Calculated properties

Formula & Space group & Case & Method & Atomic volume [Å3/atom] & measured \\
\hline
VRuRhPt & Pmmm, #47 & - & HSE & 13.5 & - \\
Na₂Li₂CaP₂ & R3̄m, #166 & - & r²SCAN & 19.4 & - \\
TiTaSi & P4/nmm, #129 & - & TM & 16.4 & - \\
NaHf₂N₃ & P3̄m1, #164 & (0001) in-plane biaxial strain of -0.5% & GGA-PBEsol & 12.4 & - \\
Li₂SnGeSe₃S & Cm, #8 & (100) in-plane biaxial strain of -0.8% & r²SCAN & 24.0 & - \\
Mg₂Zn₃S₂Te₃ & Imm2, #44 & - & r²SCAN & 26.3 & - \\
Ca2CdIBr5 & Cm & - & SevenNet-l3i5+D3(BJ) (machine-learned potential) & 32.3 & - \\
InGaP₂ & P3m1, #156 & - & LDA & 22.3 & - \\
TaWSe₃Te & P3m1, #156 & - & r2SCAN+D3(BJ)-ATM & 22.8 & - \\
wurtzite InAs & P63mc & -0.8% uniaxial strain along [0001] & LAK & 29.9 & unstrained InAs (F-43m): volume 27.79 Å³/atom (diffraction) \\
MgThN₂ & Pmmn, #59 & - & PET-OMat-S+D3(BJ) (machine-learned potential) & 15.4 & - \\
MnCo₂Sn & Fm3̄m, #225 & [110] axis strained uniaxially by +1.5% & r2SCAN+rVV10 & 13.1 & unstrained MnCo2Sn (Fm-3m): volume 13.57 Å³/atom (diffraction) \\
BaSr₂MgSi₂O₈ & P3̄m1, #164 & - & CAM-B3LYP & 13.2 & - \\
Ga2AlAsSb2 & P3m1 & +0.75% uniaxial strain along [0001] & HSE & 27.2 & - \\
Si3C & C2/m & -1.5% biaxial strain in the (001) plane & Tersoff (force field) & 14.2 & - \\
CsLi₂Au₃Br₆ & C2/m, #12 & - & GGA-PBEsol & 32.0 & - \\